| crystal | space group | case | theory | calculated E_g [eV] | measured |
|---|---|---|---|---|---|
| ReNiSn | P-43m | at 20 GPa | PBEsol+DMFT | 0.00 | - |
| LaLuGeN2O2 | P3m1 | - | rSCAN | 1.79 | - |
| PbMgSe2 | C2/m | - | LDA | 0.71 | - |
| C18H12N4 | P-1 | at 2 GPa | HSE06+D3(BJ) | 1.97 | - |
| InAl5P2As4 | P3m1 | at 1.5 GPa | HSE06 | 1.29 | - |
| Ba4AgGaO6 | Cmcm | at 20 GPa | MS-B86bl | 2.14 | - |
| Sc2OS2 | P4/nmm | - | WC | 0.00 | - |
| Mn3Si | Fm-3m | -1% uniaxial strain along [111] | LDA | 0.00 | unstrained Mn3Si (Fm-3m): band gap = 0 eV (metallic, no gap) |
| BaCaCdP2 | Cmc2_1 | on the lattice of BaCaZnP2 | HSE06 | 1.53 | - |
| K2Na2CuPdS4 | Cm | - | HSE06 | 0.00 | - |
| Rb3ReH6 | Fm-3m | on the lattice of Cs3ReH6 | PBEsol | 0.00 | - |
| HfNbZr2Ti4As4 | Amm2 | - | HSE06 | 0.00 | - |
| InGaPSb | P222_1 | - | HSE06 | 0.50 | - |
| SrHfTeO6 | P312 | - | r²SCAN | 3.50 | - |
| orthorhombic antiperovskite Ba3GeO | - | +3.6% shear strain between [001] and [100] | M06 | 1.10 | unstrained Ba3GeO (orthorhombic inverse perovskite, Pnma): band gap = 0.58 eV (ceramic, 300 K, diffuse reflectance) |
| MnRuRhGe | F-43m | -3% biaxial strain in the (001) plane, other dimensions held | LDA | 0.00 | - |
| Mg2HgZnS4 | Cm | +3% biaxial strain in the (010) plane, other dimensions held | r²SCAN | 1.51 | - |
| Li2TlGaSe4 | I-42m | - | vdW-DF2 | 0.71 | - |
| Ni8Zn | I4/mmm | -1% uniaxial strain along [110] | HSE06 | 0.00 | - |
| Ta2Mo8AlNi | P-1 | - | HSE06 | 0.00 | - |
| Y2CuZn4Ga3 | P-4m2 | +2% biaxial strain in the (100) plane, other dimensions held | HSE06 | 0.00 | - |
| VPO5 | P42/mbc | -1% uniaxial strain along [001] | DD-r²SCANH | 4.60 | - |
| SrAuO2 | C2/m | -0.5% uniaxial strain along [010] | GW (G0W0@LDA) | 3.06 | - |
| Al6N2P3As | P3m1 | at 4 GPa | PBEsol | 0.00 | - |
| HfRh4In2Si | P4/mmm | +2% biaxial strain in the (001) plane, other dimensions held | HSEsol | 0.00 | - |
| Co4Cu | R-3m | - | HSE06 | 0.00 | - |
| BaCaAl4Se4Te4 | C222 | - | HSE06 | 2.87 | - |
| Mg3La3NiPd2 | P-62m | +2% biaxial strain in the (10-10) plane | HSE06 | 0.00 | - |
| Sc2In2P3F3 | C2 | +3% uniaxial strain along [010] | PBEsol | 0.42 | - |
| SnGe4O5 | C2/m | - | HSE06 | 0.00 | - |
| TaCoSi | F-43m | - | N12-SX | 1.82 | - |
| SrMnWO6 | P312 | - | PBEsol+SOC | 1.54 | - |